Simulation summary

hybrid DFT (HSE06) predicts that Sr2CaAlO4F (Fmmm) has a computed band gap of 6.07 eV. hybrid DFT (HSE06) gives Li2SiN2 (I-42d) a computed band gap of 5.80 eV. HSEsol gives Rb2SiP2 (Ibam) a computed band gap of 1.88 eV. DFT (r2SCAN) predicts that BaCu2F7 (Imma) has a computed band gap of 0.00 eV. DFT-PBE gives LiBaGdTe3 (Cmcm) a computed band gap of 0.89 eV. In the lab, HgSO4 (Pmn21) shows a band gap of 4.13 eV (298 K, UV-Vis-NIR transmittance). r2SCANh gives HgSO4 (C2/c) a computed band gap of 3.26 eV. DFT (r2SCAN) predicts that NbNiPt (I4mm) has a computed band gap of 0.00 eV. DFT (r2SCAN) gives Zr2NiAl3 (R-3m) a computed band gap of 0.00 eV. hybrid DFT (HSE06) gives Na2BaPb (Fm-3m) a computed band gap of 0.00 eV. DD-r2SCANH with spin-orbit coupling gives clinopyroxene ZnSiO3 a computed band gap of 7.43 eV. DD-RSH-CAM with spin-orbit coupling predicts that Ba2SiP4 (I-42d) has a computed band gap of 1.58 eV. r2SCAN+rVV10 predicts that LiMnH2F6 (P-1) has a computed band gap of 2.63 eV. r2SCAN+U+rVV10 predicts that V5O4H(OH) (Cm) has a computed band gap of 0.13 eV. hybrid DFT (HSE06) predicts that K2BiScTe4 (P2/m) has a computed band gap of 2.12 eV. hybrid DFT (HSE06) predicts that CsKI3 (I4/mmm) has a computed band gap of 2.37 eV. In experiments on SmTaO4 (monoclinic), the optical gap is 3.68 eV (diffuse reflectance). DFT (r2SCAN) predicts that M′-type SmTaO4 (remark: 4f levels left out) has a computed band gap of 4.51 eV. DFT (r2SCAN) gives LaGdCl6 (P-1) a computed band gap of 3.42 eV. hybrid DFT (HSE06) predicts that RbTaB2O6 (Pmn21) has a computed band gap of 5.16 eV. DD-r2SCANH with spin-orbit coupling gives Sr2CaF6 (Immm) a computed band gap of 12.45 eV. DFT (r2SCAN) gives Re2MnB2 (P4/mbm) (spin-restricted) a computed band gap of 0.00 eV. Experimentally, K2Cu2GeS4 (monoclinic) has a band gap of 2.3 eV (single crystal). DD-r2SCANH with spin-orbit coupling predicts that K2Cu2GeS4 (I222) has a computed band gap of 2.77 eV. DFT-PBE gives ZnBe2Cl6 (I-42d) a computed band gap of 5.18 eV. DD-r2SCANH with spin-orbit coupling predicts that K3GaAs2 (Ibam) has a computed band gap of 1.62 eV. hybrid DFT (HSE06) predicts that BaWO4 (Cmc21) has a computed band gap of 3.63 eV.